When NaLi5Sb2 (space group R3m, No. 160) is calculated with DFT (r2SCAN), the atomic volume is 19.4 Å³ per atom.
When HfMoP (space group P-62m, No. 189) is calculated with r2SCAN, from the optical spectrum, the plasma frequency ωp of the free electrons is 2.58 eV.
When LiGa2 (space group Immm, No. 71) is calculated with DFT (r2SCAN), the D_calc is 4.74 g/cm³, the cohesive energy is 2.68 eV/atom and the density of states at the Fermi energy is 0.275 per eV per atom.
When LaRuSi2 (space group P21/m, No. 11) is calculated with PBEsol, quasi-harmonic to first order, the direction-averaged linear CTE at 300 K from PBEsol is 7.5 10⁻⁶/K, the linear thermal expansivity α averaged from 300 K to 1000 K using the PBEsol functional is 8.2 10⁻⁶/K, the PBEsol Grüneisen parameter γ at 300 K is 1.42 and the PBEsol thermal pressure coefficient at 300 K is 2.84 MPa/K.
When LiGeBr3 (space group R3c, No. 161) is calculated with hybrid DFT (HSE06), the theoretical band gap is 3.89 eV.
We ran r2SCAN+D4 on AgBiS2 (space group Fd-3m, No. 227) and found that its smallest energy separation to the next band among states near the valence band maximum is 0.00 eV, its mh* along the lightest direction is 0.45 mₑ, its maximum eigenvalue of the hole effective-mass tensor is 0.45 mₑ, its vertical energy spacing from the valence band edge to the next band below is 0.00 eV and its highest conduction- or valence-band effective mass m* in any direction is 0.45 mₑ.
When Th4PdZn (space group I422, No. 97) is calculated with DFT (r2SCAN), the theoretical band gap is 0.00 eV.
We ran DFT (r2SCAN) on Cu2ZnSnS4 (space group I-4) and found that its effective mass of electrons is 0.14 mₑ.
We ran DFT (r2SCAN) on YbNiIn4 (space group Cmcm, No. 63) and found that its D_calc is 8.74 g/cm³, its energy relative to competing phases is 5 meV/atom, its cohesive energy is 3.11 eV/atom and its density of states at the Fermi energy is 0.45 per eV per atom.
When Li2Be2AsP (space group P4/nmm, No. 129) (temperature: 300) is calculated with Boltzmann equation in PET-MAD, on a structure that the potential relaxed and DFT didn't, the average κL at 300 K (MLIP, BTE) is 6.21 W/(m·K), the largest principal value of the lattice thermal conductivity tensor at 300 K (machine learning interatomic potential, phonon BTE) is 7.79 W/(m·K), the min. principal κL (300 K, BTE, MLIP) is 3.07 W/(m·K), the κL anisotropy (max/min) at 300 K from the phonon BTE with an ML potential is 2.54, the average isotopically pure lattice thermal conductivity at 300 K (BTE, machine-learning potential) is 6.27 W/(m·K) and the avg. phonon linewidth/frequency (300 K, BTE, ML potential) is 2.9 %.
We ran DFT (r2SCAN) on PdZr2SeS3 (space group Pm, No. 6) and found that its effective mass of electrons is 0.50 mₑ.
When VMnCo3Al (space group P3m1, No. 156) (transition: Curie) is calculated with PBE linear response, Monte Carlo, the Curie temperature from linear response is 764 K.
We ran DFT (r2SCAN) on hexagonal Y2O2S (space group P-3m1, No. 164) and found that its effective mass of electrons is 0.70 mₑ.
When Bi2SeS2 (space group R-3m, No. 166) is calculated with hybrid DFT (HSE06), the theoretical band gap is 1.35 eV.
When Li2Zn3Mo4N8 (space group P-3m1, No. 164) is calculated with hybrid DFT (HSE06), the theoretical min. direct gap is 2.31 eV.
When LiH (space group Fm-3m, No. 225) is calculated with DD-RSH-CAM, the theoretical bandgap difference (lowest direct − fundamental, DD-RSH-CAM) is 0.00 eV.
When NaHfSeS (space group R-3m, No. 166) is calculated with r2SCAN+rVV10, the atomic volume is 20.4 Å³ per atom.
We ran r2SCAN, at 300 K with vibrations on ZnAl2S4 (space group I-42m, No. 121) and found that its equilibrium volume at 300 K (r2SCAN + phonons) is 20.88 Å³ per atom. Experiment gives ZnAl2S4 (Fd-3m) a volume of 17.88 Å³/atom (diffraction).
When ZnAlSbSe (space group Cc, No. 9) is calculated with a calculation of effective masses (r2SCAN on HSE06's structure, without spin-orbit coupling), the mh* along the lightest direction is 0.39 mₑ, the maximum eigenvalue of the hole effective-mass tensor is 1.54 mₑ, the vertical energy spacing from the valence band edge to the next band below is 0.21 eV, the closest approach in energy of the next band to the lowest conduction band in the vicinity of the CBM is 0.45 eV, the smallest energy separation to the next band among states near the valence band maximum is 0.10 eV and the mean m* of the heavier charge carrier (r²SCAN) is 0.75 mₑ.
When ThAu2Be2 (space group I4/mmm, No. 139) is calculated with DFT (r2SCAN), the formation energy from the elements is -0.37 eV/atom.
When NaH2F2(BF4) (space group C2) is calculated with r2SCAN+rVV10, the theoretical band gap is 8.14 eV.
When Ba2OF2 (space group P-3m1, No. 164) is calculated with DFT (r2SCAN), the total magnetic moment per atom is 0.00 μ_B/atom.
When tetragonal scheelite BiVO4 (space group I41/a, No. 88) is calculated with r2SCAN+rVV10, under hydrostatic pressure, the bulk modulus from hydrostatic compression is 144 GPa.
We ran DFT (r2SCAN) on RbVMoO6 (space group P1, No. 1) and found that its total magnetic moment per atom is 0.00 μ_B/atom.
We ran r2SCAN+rVV10 on B2S3 (space group P63/m, No. 176) and found that its formation energy from the elements is -0.46 eV/atom. In the lab, B2S3 (phase not stated) shows a formation enthalpy of -240.6 kJ/mol, or -0.4987 eV/atom (298 K).
When CuNbCl6 (space group R3, No. 146) is calculated with hybrid DFT (HSE06), the theoretical band gap is 1.83 eV.
We ran hybrid DFT (HSE06) on BaZrN2 (space group R-3m, No. 166) and found that its theoretical band gap is 0.45 eV. In experiments on BaZrN2 (P4/nmm), the band gap is 1.97 eV (polycrystal, optical absorption edge).
When SnTaS2 (space group P-6m2) is calculated with DFT (r2SCAN), the total magnetic moment per atom is 0.00 μ_B/atom.
When ThPoO4 (space group I41/a, No. 88) is calculated with DFT (r2SCAN), the D_calc is 9.83 g/cm³ and the cohesive energy is 5.83 eV/atom.
When Hf5Se2S13 (space group P21/m) is calculated with derived from a calculation of effective masses (r2SCAN on HSE06+D3's structure, without spin-orbit coupling), the r2SCAN electron effective mass along the lightest in-plane direction is 0.14 mₑ and the in-plane electron effective mass anisotropy m*_max/m*_min (r2SCAN) is 10.8.
When Ba2YTaO6 (space group I4/m) (temperature: 300) is calculated with DFT (PBEsol), the maximum directional κ_lat at T = 300 K from the phonon BTE with PBEsol force constants is 1.50 W/(m·K), the directionally averaged isotopically pure lattice thermal conductivity κ_lat at 300 K from the Boltzmann transport equation with the PBEsol functional is 1.41 W/(m·K), the proportion of heat-carrying phonon scattering caused by 4-phonon interactions at 300 K (Peierls-Boltzmann equation, DFT-PBEsol) is 23 % and the phonon mean free path at 50% cumulative lattice thermal conductivity at 300 K (BTE, PBEsol) is 1.1 nm.
We ran DFT (r2SCAN) on Sr5Ca4C9S3 (space group P21, No. 4) and found that its D_calc is 3.28 g/cm³ and its energy relative to competing phases is 65 meV/atom.